{"formula": "Ti₅Si", "sg": "Cmmm", "case": "Mo-for-Ti substitution (Mo(Ti)) (site 1 of 3), 1 in every 30 substituted", "xc": "DFT-r2SCAN", "density of states N(E) averaged over approximately E_F ± 0.4 eV [states/eV per atom]": 1.206}
{"formula": "In₅As₄Sb", "sg": "Cm", "case": "neutral In vacancy (V(In)) (next to 4 As), 30-atom supercell, elemental reference states", "xc": "OFR2", "remark": "doubtful: it includes the strain energy of another functional's geometry", "E_f [eV]": 3.59}
{"formula": "Mn₃Fe₂Co", "case": "(010)-oriented film, film thickness ~8 Å, plane indexed on the ordered lattice", "xc": "DFT-PBEsol", "remark": "doubtful", "magnetic moment per atom [μB per atom]": 1.54}
{"formula": "MgZnO2", "sg": "P-4m2", "xc": "HISS", "calculated minimum direct band gap [eV]": 4.362, "observed": "MgZnO2 (alloy, P63mc): band gap = 4.5 eV (film)"}
{"formula": "BaIrRhB2", "sg": "I-4m2", "case": "(100) surface, 7.8 Å film", "xc": "DFT-PBEsol", "γ_surf [J/m2]": 1.71}
{"formula": "V₅Cr₃(110) surface", "sg": "P4/mmm", "case": "6.1 Å thick film", "xc": "SevenNet-l3i5 (machine-learned potential)", "γ_surf [J/m2]": 2.77}
{"formula": "CeGa2", "sg": "P6/mmm", "xc": "DFT-r2SCAN", "density of states N(E) averaged over approximately E_F ± 0.2 eV [states/eV per atom]": 1.210, "⟨v_F⟩ [10⁵ m/s]": 1.912, "spin polarisation near the Fermi level [%]": 63.41, "largest on-site spin moment [Bohr magnetons]": 0.930}
{"formula": "Y₂Fe₃RuAs₂P₂", "sg": "C2", "xc": "HISS+SOC", "atomic volume [Å^3/atom]": 14.6}
{"formula": "Ta2Se", "sg": "P4/nmm", "case": "Sb substituting for Ta (13-fold site), 12.5% Sb", "xc": "DFT-r2SCAN", "remark": "doubtful: the average over energy may be far from the value at the Fermi level itself, and can even change the other way", "density of states N(E) averaged over approximately E_F ± 0.4 eV [states/eV per atom]": 0.487}
{"formula": "IrRhIn₂(110) surface", "sg": "Fm-3m", "case": "6.8 Å thick film", "xc": "PBEsol+DMFT", "highest long-lived on-site d-electron moment in the paramagnetic (PM) phase [Bohr magnetons]": 0.142, "max. instantaneous d moment [Bohr magnetons]": 1.160, "quasiparticle mass enhancement factor m*/m_b": 1.098}
{"formula": "NbPd", "sg": "P4/mmm", "case": "(101) surface, 9.2 Å film", "xc": "DFT-PBEsol", "remark": "doubtful", "density of states N(E) averaged over approximately E_F ± 0.2 eV [states/eV per atom]": 0.987}
{"formula": "ZrMnPt₂", "sg": "I4/mmm", "xc": "PET-OMat-S (machine-learned potential)", "remark": "without LO-TO splitting", "highest optical phonon frequency at Γ [1/cm]": 219}
{"formula": "RuPt₃(110) surface", "sg": "P4/mmm", "case": "9.7 Å thick film", "xc": "MS-B86bl", "remark": "doubtful", "density of states N(E) averaged over approximately E_F ± 0.2 eV [states/eV per atom]": 1.241}
{"formula": "Ni₂InSn₂(100) surface", "sg": "Pmmn", "case": "8.8 Å thick film", "xc": "MACE-MPA-0 (machine-learned potential)", "γ_surf [J/m2]": 0.58}
{"formula": "Cs₂KIrH₆", "sg": "Fm-3m", "case": "neutral K antisite on the Cs site (K(Cs)), 40-atom supercell", "xc": "DFT-HSE06", "calculated width of the largest electronic gap close to E_F [eV]": 3.972, "calculated gap between the highest occupied and lowest unoccupied levels [eV]": 3.972}
{"formula": "VSi2O6", "sg": "C2/c", "xc": "DFT-PBEsol", "magnetic moment per atom [μB per atom]": 0.11}
{"formula": "TaW₂Mo", "sg": "Imm2", "case": "neutral W antisite on the Mo site (W(Mo)), 36-atom supercell, elemental reference states", "xc": "BEEF-vdW", "remark": "doubtful: it includes the strain energy of another functional's geometry", "E_f [eV]": 0.05}
{"formula": "Mg₃Y₃PdCuAl", "sg": "P3", "case": "neutral Mg self-interstitial (Mgᵢ), 27-atom supercell", "xc": "DFT-PBEsol", "density of states N(E) averaged over approximately E_F ± 0.4 eV [states/eV per atom]": 0.658}
{"formula": "VSnO₂(11-20) surface", "sg": "R-3m", "case": "7.6 Å thick film", "xc": "DFT-HSE06", "remark": "doubtful: it includes the strain energy of another functional's geometry", "γ_surf [J/m2]": 1.10}
{"formula": "Sc₂In₃", "sg": "P4/m", "xc": "DFT-PBEsol", "remark": "without LO-TO splitting", "highest optical phonon frequency at Γ [1/cm]": 212}
{"formula": "BaCrS₂", "sg": "P4/nmm", "xc": "PBEsol+DMFT", "highest long-lived on-site d-electron moment in the paramagnetic (PM) phase [Bohr magnetons]": 3.736, "max. instantaneous d moment [Bohr magnetons]": 3.886}
{"formula": "Ti₂N(10-11) surface", "sg": "P-31m", "case": "6.5 Å thick film", "xc": "DFT-HSE06", "E_vac − E_F [eV]": 2.83}
{"formula": "Na₂UF₆", "sg": "P-3", "xc": "r2SCAN-L", "largest on-site spin moment [Bohr magnetons]": 1.986}
{"formula": "ScFeSi", "sg": "P-62m", "xc": "DFT-PBEsol", "calculated bandgap [eV]": 0.00}